Computed values

BaHf2O6Pb [Pmm2, orthorhombic], +2.4% [001] uniaxial strain by DFT (PBEsol) → unit-cell edge length a 4.110 Å, length of lattice vector b 8.212 Å, unit-cell parameter c 4.247 Å, calculated density 9.240 g/cm^3, average nearest-neighbor distance 2.171 Å, min. Ba–1NN distance 2.838 Å
ordered Zr0.25Ti0.75O2 [Cm, monoclinic], (010)-plane biaxial strain: -1.5% by DFT (PBEsol) → unit-cell edge length a 10.41 Å, length of lattice vector b 3.886 Å, unit-cell parameter c 7.534 Å, calculated density 4.232 g/cm^3, average nearest-neighbor distance 1.917 Å, min. Ti–1NN distance 1.866 Å
O9Pb3SnTi2 [Cm, monoclinic] by r2SCAN meta-GGA → unit-cell edge length a 9.984 Å, length of lattice vector b 5.628 Å, unit-cell parameter c 6.944 Å, calculated density 8.345 g/cm^3, average nearest-neighbor distance 2.032 Å, ∠(a, c) of the conventional cell 91.27 degrees
WC-type NNb by DFT (PBEsol) → unit-cell edge length a 2.934 Å, unit-cell parameter c 2.855 Å, calculated density 8.342 g/cm^3, average nearest-neighbor distance 2.215 Å, min. N–1NN distance 2.215 Å, longest N–neighbour distance in the first coordination sphere 2.215 Å [expt.: a = 2.95 Å (WC type, Nb-rich limit of homogeneity range); NNb (NaCl type, Fm-3m): density = 8.4 g/cm³]
TiTaNbN3 [Imm2], +3.6% biaxial strain in the (010) plane by r2SCAN meta-GGA → unit-cell edge length a 3.170 Å, length of lattice vector b 4.276 Å, unit-cell parameter c 9.674 Å, calculated density 9.211 g/cm^3, average nearest-neighbor distance 2.132 Å, min. Ta–1NN distance 2.153 Å
C5Nb3W3 [Cm, monoclinic], +1.6% [100] uniaxial strain by DFT (PBE) → unit-cell edge length a 5.497 Å, length of lattice vector b 9.402 Å, unit-cell parameter c 5.369 Å, calculated density 11.36 g/cm^3, average nearest-neighbor distance 2.121 Å, min. W–1NN distance 2.059 Å
Bi3S2Sb3Se4 [P3m1, trigonal], at p = 3 GPa by r2SCAN+D3(BJ) → unit-cell edge length a 4.049 Å, unit-cell parameter c 22.10 Å, calculated density 7.262 g/cm^3, average nearest-neighbor distance 2.814 Å, min. Se–1NN distance 2.795 Å, longest Se–neighbour distance in the first coordination sphere 3.038 Å
Ca4HfN4 [P-1, triclinic], (100)-plane biaxial strain: -2% by r2SCAN meta-GGA → unit-cell edge length a 6.152 Å, length of lattice vector b 5.987 Å, unit-cell parameter c 9.082 Å, calculated density 4.421 g/cm^3, average nearest-neighbor distance 2.210 Å, min. N–1NN distance 2.029 Å
NiPdSi2 [P21, monoclinic], (100)-plane biaxial strain: +4.5% by r2SCAN meta-GGA → unit-cell edge length a 4.225 Å, length of lattice vector b 5.101 Å, unit-cell parameter c 4.874 Å, calculated density 7.005 g/cm^3, average nearest-neighbor distance 2.336 Å, ε⊥ (normal to the (100) plane) -5.545 %
monoclinic HfO2 [P21/c], -1.5% biaxial strain in the (001) plane by r2SCAN meta-GGA → unit-cell edge length a 5.016 Å, length of lattice vector b 5.082 Å, unit-cell parameter c 5.341 Å, calculated density 10.39 g/cm^3, average nearest-neighbor distance 2.043 Å, min. O–1NN distance 2.008 Å [expt.: HfO2 (P21/c): a = 5.116, b = 5.172, c = 5.295 Å (on the paper's own axes); unstrained HfO2 (monoclinic, baddeleyite type, P21/c): density = 10.108 g/cm³ (298 K, X-ray density)]
N3Nb2Ti [C2/m, monoclinic], (001)-plane biaxial strain: -1.2% by DFT (PBE) → unit-cell edge length a 5.280 Å, length of lattice vector b 9.131 Å, unit-cell parameter c 5.403 Å, calculated density 7.426 g/cm^3, average nearest-neighbor distance 2.136 Å, min. Ti–1NN distance 2.093 Å
Al6Cu6Lu [Immm, orthorhombic] by DFT (PBE) → unit-cell edge length a 5.065 Å, length of lattice vector b 8.567 Å, unit-cell parameter c 8.702 Å, calculated density 6.315 g/cm^3, average nearest-neighbor distance 2.593 Å